Calculated properties

With PBEsol, we obtain for tin replacing aluminum (SnAl) in AlFe₂Mn (I4/mmm) (1 in 8) a lattice constant a of 3.980 angstrom, a unit-cell edge length c of 5.648 angstrom, a ⟨d⟩ from the doped site to its 8 NNs of 2.508 angstrom and a lattice volume change on a per-atom basis of 2.095 %. With r2SCAN, we obtain for antimony replacing silicon (SbSi) (site 1 of 3) in Co₁₂Si₇Zr₂ (P6̄) (1 in 14) (remark: doubtful: the moment doesn't fit the electron count, so bands are partly filled on this k-mesh) a total spin magnetic moment of the cell of 10.21 μ_B and a largest atomic spin magnetic moment of 1.237 μ_B. With r²SCAN+D3(BJ), we obtain for Ba₃O₄Pb (Amm2) a formation enthalpy of -2.51 eV per atom. Calculations on Co₂GaNb₂Sb (I4̄2d) with MACE-MPA-0 (machine-learned potential) yield a VRH shear modulus G of 78.04 GPa, an E_VRH of 203.7 GPa, an elastic modulus C11 of 291.9 GPa, an elastic modulus C12 of 111.7 GPa, an elastic modulus C13 of 113.2 GPa and an elastic modulus C33 of 309.2 GPa. With N12, we obtain for the (101) surface plane of CoFe₄Ga (P4/mmm) (10.8 Å film) a workfunction of 3.80 eV. Calculations on the (001) surface plane of monoclinic Cl₃CsSn (7.7 Å film) with r2SCAN yield an ionization potential of 5.92 eV. Measurements on Cl3CsSn (Pm-3m) find an ionisation energy of 6.44 eV (film, UPS aligned with DFT DOS). With EV93, we obtain for the (100) surface plane of Pb₄SSe₄Sn (I4/m) (4.8 Å film) an electron affinity χ of 3.56 eV. Calculations on BiIn₂Se₄ (Imma) with OFR2 yield a mean density of states in a window of roughly ±0.4 eV centred on E_F of 0.264 states/eV per atom.